First-principles data

Within PET-MAD-S 1.6 (machine-learned potential), the (11$\bar{2}$0) face of trigonal ordered Mg$_{0.5}$Zn$_{0.5}$S$_{0.5}$Se$_{0.5}$ (#156) (film thickness 6.1 Å) is found to have a surface formation energy of 0.54 J/m2.
The (10$\bar{1}$0) face of trigonal WTiN$_{2}$ (#164) (film thickness 9.8 Å) was studied in GGA-PBE, where its surface formation energy equals 1.20 J/m2.
Within vdW-DF-cx, neutral antisite Ga on the Cu sublattice (site 1 of 2) in hexagonal Cu$_{6}$GaSn (#187) (24-atom simulation cell, with respect to the elemental phases) (remark: doubtful: it includes the strain energy of another functional's geometry) is found to have a formation energy of 0.18 eV.
Within GGA-PBEsol, the (1 0 0) face of monoclinic TiTaSi$_{4}$ (#12) (film thickness 20.4 Å) is found to have a surface formation energy of 1.72 J/m2.
Within revPBE, the (1 1 1) face of body-centered cubic K (film thickness 21.2 Å) (remark: doubtful: the k-mesh, or the interpolation on it, may be too coarse) is found to have a density of electronic states g(E) within roughly 0.2 eV on either side of the Fermi level of 0.693 states/eV per atom.
Within PBE+D3(BJ), trigonal Pt$_{3}$Se$_{4}$Te$_{2}$ (#156) is found to have an E$_{form}$ of -0.37 eV atom⁻¹.
Within revTPSS, orthorhombic RhCuAg$_{2}$ (#65) is found to have a density of electronic states g(E) within roughly 0.4 eV on either side of the Fermi level of 0.653 states/eV per atom.
Within PBE+D3(BJ), the (11$\bar{2}$0) face of trigonal ZnSiP$_{2}$ (#156) (film thickness 7.5 Å) (remark: doubtful: it includes the strain energy of another functional's geometry) is found to have a surface formation energy of 0.76 J/m2.
MgSnO3 (R32) was studied in GGA-PBE, where its frequency of the highest optical mode at Γ in the computed cell equals 615.8 1/cm.
monoclinic PtSeS (#14) was studied in r²SCAN (remark: doubtful: it includes the strain energy of another functional's geometry), where its E$_{form}$ equals -0.35 eV atom⁻¹.
A thin film exposing the (010) face of FeNiB (film thickness ca. 8 Å, Miller indices {100} in the underlying tetragonal lattice, Mn substitution at the outermost Fe positions) was studied in GGA-PBE, where its theoretical band gap equals 0.00 eV.
monoclinic Cd$_{2}$Mn$_{3}$Te$_{5}$ (#8) was studied in GGA-PBEsol (remark: not the ground state), where its length of lattice vector a equals 7.802 Å, its lattice parameter b equals 4.505 Å and its c-axis length equals 18.34 Å.
A sheet of ZnI2O6 (P3) (2 layers) was studied in PBE+D3 (remark: doubtful), where its IP equals 5.13 eV.
Within HSE03, monoclinic TlInP$_{2}$ (#8) (biaxially strained by -2% in the (11$\bar{2}$0) plane ({110} in cubic notation)) (remark: doubtful: the step to a band edge, which was taken from another method's bands, may not hold here) is found to have a theoretical ε(lowest unoccupied) − ε(highest occupied) of 0.086 eV.
rhombohedral ZnHfSb$_{2}$ (#160) was studied in GGA-PBE, where its length of lattice vector a equals 4.519 Å, its c-axis length equals 21.82 Å, its ρ equals 6.294 g/cm^3, its average distance from each atom to its closest neighbor equals 2.729 Å and its separation of the closest pair of atoms equals 2.663 Å.
Within GGA-PBE, the (1 0 0) face of monoclinic ordered Sc$_{0.6}$In$_{0.4}$N (#12) (film thickness 18.4 Å) (remark: doubtful: it includes the strain energy of another functional's geometry) is found to have a surface formation energy of 2.22 J/m2.
Experiment gives In2O3 (Ia-3) an electron affinity of 4.3 eV. The (0001) surface of corundum-type In2O3 (R-3c) (7.2 Å film) was studied in HSE06@PBE, where its CBM depth below vacuum equals 4.90 eV.
Within GGA-PBE, a neutral Se vacancy in ZnCr2Se4 (Fd-3m) (28-atom cell) (remark: doubtful: the moment doesn't fit the electron count, so bands are partly filled on this k-mesh) is found to have a total spin magnetic moment of the cell of 25.79 μ_B and a maximum site-projected spin moment of 3.285 μ_B.
Within PBE0@PBE, neutral antisite Se on the Te sublattice (next to 1 Bi and 2 Sb) in a sheet of ordered BiSbSe$_{0.5}$Te$_{2.5}$ (cell size N$_{atoms}$ = 20) is found to have a theoretical largest gap near E$_{F}$ of 1.568 eV and a theoretical ε(lowest unoccupied) − ε(highest occupied) of 1.568 eV.
As measured, Cs2O (R-3m) has a formation enthalpy of -345.9 kJ/mol, or -1.195 eV/atom (298 K, thermochemical tables). Within revPBE, rhombohedral Cs$_{2}$O (#166) (remark: doubtful: it includes the strain energy of another functional's geometry) is found to have an E$_{form}$ of -0.84 eV atom⁻¹.
A sheet of ReAg2Cl6 (R-3) (1 layer) was studied in HSE06@PBE, where its CBM depth below vacuum equals 4.79 eV.
Within GGA-PBE, the (1 1 0) face of alpha′-CoFe (film thickness 12.1 Å) is found to have a density of electronic states g(E) within roughly 0.2 eV on either side of the Fermi level of 0.612 states/eV per atom, a degree of spin polarisation around E$_{F}$ of -54.86 % and a maximum site-projected spin moment of 2.891 μ_B.
A thin film exposing the (111) face of LiZn (thickness: approx. 11 Å) was studied in PBEsol+D3(BJ), where its density of electronic states g(E) within roughly 0.2 eV on either side of the Fermi level equals 0.371 states/eV per atom.
Within GGA-PBE, monoclinic ordered Cs$_{1.5}$K$_{0.5}$AgBi (#6) is found to have a ρ of 5.059 g/cm^3, an average distance from each atom to its closest neighbor of 3.360 Å, a length of lattice vector a of 7.023 Å, a lattice parameter b of 6.944 Å, a c-axis length of 7.544 Å and a lattice parameter β (conventional cell) of 107.0 deg.
Within GGA-PBEsol, the (1 1 0) face of zinc-blende AlN (film thickness 7.7 Å) is found to have a surface formation energy of 2.43 J/m2.
In experiments on SnS2 (CdI2 type (C6), P-3m1), the smallest direct gap is 2.88 eV (direct transition, optical absorption). Within HSE06@PBE, 4H-SnS$_{2}$ is found to have a theoretical lowest direct bandgap of 2.205 eV.
Within WC, a C substitutional on N (next to 1 Ti and 5 Zr) in tetragonal ordered Zr$_{0.4}$Ti$_{0.6}$N (#139) (C doping level: 20%) is found to have a density of electronic states g(E) within roughly 0.4 eV on either side of the Fermi level of 0.394 states/eV per atom.
Within GGA-PBEsol, a neutral O-site vacancy (site 2 of 4) in orthorhombic LaTaO$_{4}$ (24-atom simulation cell, with respect to the elemental phases) is found to have a formation energy of 6.47 eV.
Within DFT-LDA, a neutral S self-interstitial in orthorhombic CuBiSCl$_{2}$ (#63) (30-atom simulation cell, with respect to the elemental phases) is found to have a formation energy of 1.03 eV.
tetragonal RbPb$_{2}$I$_{5}$ (#140) was studied in r²SCAN, where its theoretical largest gap near E$_{F}$ equals 2.295 eV and its theoretical ε(lowest unoccupied) − ε(highest occupied) equals 2.295 eV.
The (0 0 1) face of monoclinic PdNiSi$_{2}$ (#11) (film thickness 17.5 Å) was studied in GGA-PBE, where its density of electronic states g(E) within roughly 0.2 eV on either side of the Fermi level equals 0.369 states/eV per atom.
L12 ScIn$_{3}$ was studied in WC, where its density of electronic states g(E) within roughly 0.2 eV on either side of the Fermi level equals 0.486 states/eV per atom.